Ca₂YMoO₅N [No. 36] by r2SCAN meta-GGA -> volume 14.4 Å³/atom
Y₃Pd intermetallic [No. 62] by r2SCAN meta-GGA -> calculated band gap 0.00 eV; vs measured: band gap 0 eV (metallic, no gap)
(001)-oriented Pt₂GeSi surface [No. 4] by RPA, on RPBE's structures -> adsorption energy of H in the RPA -0.55 eV
Sr₂₄RhSi₇O₈ [No. 6] by r2SCAN+rVV10 -> energy of formation -1.48 eV/atom
Lu₄MgAl₆O₁₆ (lutetium magnesium aluminum oxide) [No. 12] by HSE06 hybrid DFT -> calculated band gap 5.56 eV
Zn₂Ge₂AsP₃ [No. 5] by the study of doping limits (r2SCAN, against HSE06's band edges) -> n-type doping limit below the conduction-band bottom 0.48 eV, p-type doping limit above the valence-band top -0.21 eV
SnTe (stannous telluride) [No. 186] by r2SCAN+rVV10 -> energy of formation -0.09 eV/atom; vs measured: SnTe (Fm-3m): formation enthalpy -60.7 kJ/mol (298 K)
L12 scandium trialuminide by r2SCAN meta-GGA -> net moment 0.00 μB/atom
(010)-oriented Li₂CdGeSe₂S₂ surface [No. 31], against: water by HSE06, as a correction to r2SCAN+rVV10 -> ionisation energy by HSE06 6.46 eV, electron affinity by HSE06 3.31 eV
La₄YAu₂Bi intermetallic [No. 19] by r2SCAN+rVV10 -> volume 30.9 Å³/atom
SrSnN₂ (strontium tin nitride) [No. 129] by r2SCAN meta-GGA -> density 5.85 g/cm³, cohesive energy 4.06 eV/atom
Sb₂O₅ (antimonic oxide) [No. 15] by r2SCAN meta-GGA -> volume 11.6 Å³/atom; vs measured: volume 11.37 Å³/atom (diffraction)